Calculated properties

Sr5Ni2Sn (I4/mcm)
functional: r2SCAN
remark: the magnetic order is undecided
largest atomic magnetic moment: 0.16 μB
magnetisation μ$_{0M}$: 0.00 T
absolute value of the spin polarization at E$_F$: 0.0 %
energy of the lowest non-ferromagnetic order relative to the ferromagnetic state: -1 meV per magnetic atom

orthorhombic sodium manganese iodide Na$_2$MnI$_4$ (Pbam)
functional: r²SCAN+U+rVV10
largest atomic magnetic moment: 4.63 μB
magnetisation μ$_{0M}$: 0.00 T
energy of the lowest non-ferromagnetic order relative to the ferromagnetic state: -1 meV per magnetic atom

orthorhombic Cl2 N2 V1 (Immm)
functional: r²SCAN+rVV10
largest atomic magnetic moment: 1.83 μB
magnetisation μ$_{0M}$: 0.00 T
energy of the lowest non-ferromagnetic order relative to the ferromagnetic state: -130.2 meV per magnetic atom

cubic cobalt vanadium antimonide Co$_2$VSb (Fm$\bar{3}$m)
functional: r2SCAN
largest atomic magnetic moment: 1.51 μB
magnetisation μ$_{0M}$: 0.87 T
absolute value of the spin polarization at E$_F$: 100 %
energy of the lowest non-ferromagnetic order relative to the ferromagnetic state: 95.1 meV per magnetic atom

perovskite GdTiO$_3$
functional: r²SCAN+U
largest atomic magnetic moment: 6.83 μB
magnetisation μ$_{0M}$: 1.18 T
energy of the lowest non-ferromagnetic order relative to the ferromagnetic state: -25 meV per magnetic atom
lab value: saturation moment per atom 1.2 μB (single crystal, magnetometry)

orthorhombic As1 Cu1 F7 (Imma)
functional: r2SCAN
largest atomic magnetic moment: 0.75 μB
magnetisation μ$_{0M}$: 0.00 T
energy of the lowest non-ferromagnetic order relative to the ferromagnetic state: -27 meV per magnetic atom

triclinic sodium vanadium tungsten oxide NaVW$_2$O$_8$ (P1)
functional: r²SCAN+U
largest atomic magnetic moment: 0.75 μB
magnetisation μ$_{0M}$: 0.17 T
energy of the lowest non-ferromagnetic order relative to the ferromagnetic state: 1 meV per magnetic atom

Gd3Ni (Pnma)
functional: PBE
largest atomic magnetic moment: 7.02 μB
magnetisation μ$_{0M}$: 0.00 T
absolute value of the spin polarization at E$_F$: 0.0 %
energy of the lowest non-ferromagnetic order relative to the ferromagnetic state: -11 meV per magnetic atom

monoclinic lanthanum bismuth iridium oxide LaBiIrO$_6$ (Pc)
functional: r2SCAN
largest atomic magnetic moment: 0.76 μB
magnetisation μ$_{0M}$: 0.00 T
energy of the lowest non-ferromagnetic order relative to the ferromagnetic state: -180 meV per magnetic atom

CoCl (P63/mmc)
functional: r²SCAN+rVV10
largest atomic magnetic moment: 1.86 μB
magnetisation μ$_{0M}$: 0.00 T
energy of the lowest non-ferromagnetic order relative to the ferromagnetic state: -15 meV per magnetic atom

orthorhombic CrF$_2$ (chromium(II) fluoride) (Pbca)
functional: r²SCAN+U+rVV10
largest atomic magnetic moment: 3.12 μB
magnetisation μ$_{0M}$: 1.29 T
energy of the lowest non-ferromagnetic order relative to the ferromagnetic state: 6 meV per magnetic atom
lab value: CrF2 (distorted rutile, P21/c): ordered moment 4 μB (for Cr)

monoclinic sodium nickel selenide Na$_2$NiSe$_2$ (C2/m)
functional: r²SCAN+rVV10
largest atomic magnetic moment: 1.21 μB
magnetisation μ$_{0M}$: 0.00 T
energy of the lowest non-ferromagnetic order relative to the ferromagnetic state: -54 meV per magnetic atom